Li3SmY2S6 [C2/m] | HSE06 (remark: 4f levels left out) | calculated minimum direct band gap 3.32 eV
UCl₃·7H₂O [#2] | r2SCAN+rVV10 | calculated minimum direct band gap 1.46 eV | calculated band gap in the presence of spin-orbit coupling 1.26 eV
AgAuNb₂S₄ [#164] | HSE06 | calculated minimum direct band gap 1.06 eV | calculated band gap in the presence of spin-orbit coupling 0.09 eV | calculated smallest same-k valence-to-conduction gap with SOC 1.06 eV
RbTeF₅ [#62] | HSE06 | calculated minimum direct band gap 6.65 eV | calculated band gap in the presence of spin-orbit coupling 6.55 eV | calculated smallest same-k valence-to-conduction gap with SOC 6.57 eV
Lu2Si2O7 [P-1] | HSE06 | calculated minimum direct band gap 6.51 eV | calculated band gap in the presence of spin-orbit coupling 6.34 eV [lab value: Lu2Si2O7 (C2/m): optical gap 7.15 eV (10 K, exciton peak in synchrotron VUV luminescence excitation)]
cesium lithium yttrium bromide [#166] | HSE06 | calculated minimum direct band gap 5.29 eV | calculated band gap in the presence of spin-orbit coupling 5.23 eV [lab value: Cs2LiYBr6 (Fm-3m): band gap 5.7 eV]
Na₂Ni(SeO₄)₂·2H₂O [#2] | HSE06 | calculated minimum direct band gap 5.35 eV
Th(C₂O₄)₂·4H₂O [#15] | HSE06 | calculated minimum direct band gap 5.03 eV | calculated band gap in the presence of spin-orbit coupling 5.02 eV | calculated smallest same-k valence-to-conduction gap with SOC 5.02 eV
TlUV₂O₈ [#164] | HSE06 | calculated minimum direct band gap 3.37 eV
C₈H₁₂CuN₆O₆ [#2] | r2SCAN+rVV10 | calculated minimum direct band gap 1.61 eV
C₁₈H₁₈N₂O₆ [#2] | HSE06 | calculated minimum direct band gap 4.03 eV | calculated band gap in the presence of spin-orbit coupling 4.03 eV
Cs₂NaInBi₂ [#72] | r2SCAN+rVV10 | calculated minimum direct band gap 0.74 eV | calculated band gap in the presence of spin-orbit coupling 0.16 eV
RbAs₄O₆At [#191] | HSE06 | calculated minimum direct band gap 3.76 eV | calculated band gap in the presence of spin-orbit coupling 2.99 eV | calculated smallest same-k valence-to-conduction gap with SOC 3.47 eV
K₃Ni₂O₄ [#11] | HSE06 | calculated minimum direct band gap 2.29 eV
Cs₂MgGeTe₄ [#121] | HSE06 | calculated minimum direct band gap 1.94 eV | calculated band gap in the presence of spin-orbit coupling 1.34 eV | calculated smallest same-k valence-to-conduction gap with SOC 1.91 eV
YAgSnTe3 [Cmcm] | HSE06 | calculated minimum direct band gap 1.46 eV | calculated band gap in the presence of spin-orbit coupling 0.55 eV | calculated smallest same-k valence-to-conduction gap with SOC 1.38 eV
BaCu2(PO4)2 [P-1] | r2SCAN+U | calculated minimum direct band gap 2.27 eV
Ba₂Pu₂O₇ [#74] | r2SCAN | calculated minimum direct band gap 0.98 eV | calculated band gap in the presence of spin-orbit coupling 0.98 eV
Cs3La2NpS6 [C2/m] | r2SCAN+rVV10 | calculated minimum direct band gap 1.11 eV | calculated band gap in the presence of spin-orbit coupling 0.88 eV
AgCo₂F₁₂ [#2] | HSE06 | calculated minimum direct band gap 1.95 eV
LiFe2OF5 [Pc] | HSE06 | calculated minimum direct band gap 4.39 eV
disodium telluride [#225] | HSE06 | calculated minimum direct band gap 2.93 eV | calculated band gap in the presence of spin-orbit coupling 2.67 eV | calculated smallest same-k valence-to-conduction gap with SOC 2.67 eV
KNaLaTaO5 [P4/nmm] | HSE06 | calculated minimum direct band gap 5.21 eV | calculated band gap in the presence of spin-orbit coupling 5.15 eV | calculated smallest same-k valence-to-conduction gap with SOC 5.21 eV
LiTbP4O12 [C2/c] | HSE06 (remark: 4f levels left out) | calculated minimum direct band gap 8.13 eV
YHf2F11 [Ibam] | HSE06 | calculated minimum direct band gap 8.97 eV | calculated band gap in the presence of spin-orbit coupling 8.87 eV | calculated smallest same-k valence-to-conduction gap with SOC 8.96 eV
LaBiIn2Se4 [P2/m] | r2SCAN+rVV10 | calculated minimum direct band gap 0.57 eV | calculated band gap in the presence of spin-orbit coupling 0.00 eV
Rb₂PtSeS [#44] | HSE06 | calculated minimum direct band gap 2.89 eV | calculated band gap in the presence of spin-orbit coupling 2.18 eV | calculated smallest same-k valence-to-conduction gap with SOC 2.79 eV
orthorhombic yttrium molybdate [#60] | HSE06 | calculated minimum direct band gap 5.53 eV | calculated band gap in the presence of spin-orbit coupling 5.47 eV [lab value: Y2Mo3O12 (phase not stated): optical gap 4.1 eV (undoped, sol-gel sample, absorbs water, optical absorption)]
Na₂CrSiO₄(CO₃) [#11] | HSE06 | calculated minimum direct band gap 2.52 eV
Mg₄ZnSe₅ [#160] | HSE06 | calculated minimum direct band gap 3.05 eV | calculated band gap in the presence of spin-orbit coupling 2.92 eV | calculated smallest same-k valence-to-conduction gap with SOC 2.92 eV
RaCa₂MgSi₂O₈ [#147] | HSE06 | calculated minimum direct band gap 6.81 eV | calculated band gap in the presence of spin-orbit coupling 6.64 eV | calculated smallest same-k valence-to-conduction gap with SOC 6.75 eV
C₆H₅ClN₂O₂ [#2] | HSE06 | calculated minimum direct band gap 2.77 eV | calculated band gap in the presence of spin-orbit coupling 2.77 eV